DFT results

Q: What does r2SCAN give for the Ti 2p core level of Ti4Ni2O (space group Fd-3m) (reference: titanium, in space group 194)?
A: The binding energy with respect to E$_F$ is 453.69 eV, the ΔBE is -0.11 eV, the initial-state core-level shift is 0.07 eV and the final-state screening contribution to the chemical shift is -0.18 eV.

Q: What does r2SCAN give for alpha-PbO2-type germania?
A: The Raman shift Δν̃ of the most intense peak is 407 cm-1, the percent of the area under the Raman spectrum due to the strongest band is 35, the Raman scattering efficiency S of the strongest mode is 36 ×10⁻⁹ per cm per sr, the combined scattering efficiency of all Raman-active modes is 100 ×10⁻⁹ per cm per sr and the average electronic permittivity ε$_{el}$ is 4.11.
As measured, GeO2 (P42/mnm) has an electronic permittivity of 4.1 (in the basal plane).